Calculated properties

Pb4Mg3S7 [R-3m], +2.25% uniaxial strain along [0001]
functional: HSE06
calculated bandgap: 0.25 eV

ZnAgIn [P-6m2]
functional: r2SCAN
density of electronic states g(E) within roughly 0.2 eV on either side of the Fermi level: 0.276 states/eV per atom
average vF: 12.01 10⁵ m/s

Lu3YBa4O10 [C2]
functional: PBEsol
formation energy per atom: -3.17 eV/atom

InCd2Pt9 [P-3m1]
functional: HSEsol+SOC
volume: 15.6 Å³ per atom

CuScMg [I4mm]
functional: PET-OMat-S (machine-learned potential)
C44: 43.07 GPa
Poisson's ratio νH in the Hill approximation: 0.271
longitudinal acoustic velocity (polycrystalline average): 5.084 km/s
speed of sound (shear waves, polycrystal): 2.851 km/s
Debye temperature ΘD from the average sound velocity: 354.3 K

Al4NAs2Bi [I-4]
functional: PET-OMAD-S (machine-learned potential)
remark: without LO-TO splitting
top zone-centre optical mode: 540 cm-1

SrAg5 [F-43m], at 1 GPa
functional: LDA
lowest zone-center optical phonon frequency (negative if imaginary): 59.70 cm-1

CoAl [R-3m]
functional: PET-OMAD-S (machine-learned potential)
longitudinal acoustic velocity (polycrystalline average): 7.237 km/s
speed of sound (shear waves, polycrystal): 4.244 km/s
Debye temperature ΘD from the average sound velocity: 625.3 K
measured: CoAl (Pm-3m): Debye temperature 630 K (calorimetric, adiabatic low-temperature calorimetry)